DFT results

ZrNiCuSi2 (space group I-4m2), -1.2% uniaxial strain along [100] / HISS / theoretical band gap: 0.00 eV
Cd2Be2S3Se (space group Amm2), at 7.5 GPa / optB86b-vdW / theoretical band gap: 1.62 eV
ordered MgS0.5Te0.5 (space group P3m1) / HSE06 / theoretical band gap: 2.30 eV
MnIr3 (space group P4/mmm), +1.5% biaxial strain in the (110) plane / r2SCAN (remark: not the ground state) / theoretical band gap: 0.00 eV
CsRbK2CdAs2 (space group R3m) / PBEsol / theoretical band gap: 0.54 eV
KRbBi2S4 (space group C2) / optB86b-vdW / theoretical band gap: 1.69 eV
ordered MoS1.5Se0.5 (space group Pm) / OFR2 / theoretical band gap: 0.00 eV [experiment: MoS1.5Se0.5 (alloy, P63/mmc): optical gap = 1.79 eV (1 layer, photoluminescence)]
thortveitite (Sc2Si2O7), +1.2% biaxial strain in the (001) plane / HSE06 / theoretical band gap: 6.34 eV